Simulation summary

In4PAs2Sb (space group Cm) / DFT-PBE (remark: doubtful) / θ$_{D}$ from elastic constants 229.3 K
niobium diselenide (NbSe$_{2}$), free-standing 2D crystal / rev-vdW-DF2 / workfunction 5.73 eV
Mo$_{6}$PbS$_{4}$Se$_{4}$ (space group P-1) / PET-OMat-S (machine-learned potential) / G$_{VRH}$ 27.41 GPa / Young's modulus (Voigt–Reuss–Hill average) 69.91 GPa
MgO$_{5}$Zr$_{2}$ (space group Cmcm), (001)-plane biaxial strain: -1.5% / DFT-PBEsol / lattice constant a 3.905 Å / b-axis lattice constant 10.20 Å / c lattice constant 10.54 Å / ρ 4.535 g cm⁻³ / nearest-neighbor distance averaged over all atoms 2.007 Å / minimum first-shell distance around Mg 1.998 Å
BrGaS (space group Pmmn) / DFT-r2SCAN / hole eff. mass (directional harmonic avg.) 0.693 mₑ
BaSb2O6 (space group P-31m) / CHGNet 0.3.0 (machine-learned potential) (remark: without LO-TO splitting) / ω$_{max}$(Γ) 552 cm^-1
HfNbSe$_{4}$, free-standing 2D crystal, uniaxial strain of +0.5% in the sheet plane, transverse to the shortest primitive vector / DFT-PBEsol / lattice constant a 3.544 Å / b-axis lattice constant 6.205 Å / nearest-neighbor distance averaged over all atoms 2.609 Å / thickness between the outermost atoms 3.261 Å / minimum first-shell distance around Nb 2.603 Å / longest Nb–X distance (X = first-shell neighbor) 2.604 Å
Sr2N (space group R-3m), on the lattice of Ba2N / PBE+D3(BJ) / DOS near E$_{F}$ (about ±0.2 eV) 0.328 states/eV per atom / average band velocity magnitude at E$_{F}$ 4.737 10⁵ m/s
CaPtGa (space group Pnma), +2% uniaxial strain along [100] / DFT-PBEsol / volume per atom 19.6 Å^3/atom; vs experimental value: unstrained CaPtGa (Pnma): volume = 20.14 Å³/atom (diffraction)
AuAlS2 (space group P4/mmm) / r²SCAN+rVV10 / DOS near E$_{F}$ (about ±0.4 eV) 0.301 states/eV per atom
β-Si3N4 (space group P63/m), at 5 GPa / GFN1-xTB (tight binding) / theoretical minimum direct band gap 5.361 eV; vs experimental value: Si3N4 (cubic spinel, Fd-3m) at ambient pressure: band gap = 4.8 eV (powder, soft X-ray absorption and emission spectroscopy)
K2TeBr6 (space group Fm-3m), at 2 GPa / DFT-PBE / theoretical minimum direct band gap 2.024 eV
Al$_{10}$MoW (space group P312), (10-10)-plane biaxial strain: +1% / EAM (force field) / strain energy E$_{s}$ 1.020 meV/atom / mean biaxial stress (tension positive) 0.953 GPa
CsCl-type CdLa (space group Pm-3m) / DFT-PBEsol (remark: without LO-TO splitting) / ω$_{max}$(Γ) 104 cm^-1
Ge$_{3}$Ni$_{4}$Si (space group Pmn2$_{1}$), +3% [001] uniaxial strain, lateral dimensions fixed / DFT-PBEsol / DOS near E$_{F}$ (about ±0.4 eV) 0.317 states/eV per atom
I$_{4}$PbSn, free-standing 2D crystal / DFT-PBEsol / theoretical band gap 2.04 eV
Ge$_{2}$HfN$_{8}$Si$_{3}$ (space group Pm), (100)-plane biaxial strain: +0.8% / DFT-r2SCAN / CBM effective mass 0.41 mₑ
Li2CuAs (space group Fm-3m), on the lattice of Li2NaAs / PBE+D4 / lowest q = 0 optical phonon frequency ν$_{opt}$ (minus sign if imaginary) -52.79 cm^-1
N$_{2}$VW (space group C2/c) / PET-OMat-S (machine-learned potential) / volume per atom 9.5 Å^3/atom
Dion–Jacobson layered perovskite CsLaNb$_{2}$O$_{7}$, +1% [100] uniaxial strain / DFT-PBE / strain energy E$_{s}$ 0.890 meV/atom / uniaxial stress σ (positive in tension) 1.944 GPa
MoO$_{6}$W (space group P4mm) / DFT-r2SCAN (remark: doubtful: it includes the strain energy of another functional's geometry) / ΔH$_{f}$ -2.19 eV/atom
KLaTe2 (space group R-3m), +3% uniaxial strain along [1-100], other dimensions held / HSE06@PBE / theoretical band gap 2.30 eV
ScInSi2O7 (space group C2), -1% biaxial strain in the (001) plane / DFT-PBEsol / volume per atom 11.7 Å^3/atom
GaSbSe$_{3}$, free-standing 2D crystal, in the unit cell of InSbSe$_{3}$ / DFT-PBEsol / nearest-neighbor distance averaged over all atoms 2.652 Å / thickness between the outermost atoms 6.359 Å / mean distance d$_{avg}$ of the 6 nearest atoms from the Ga site 2.717 Å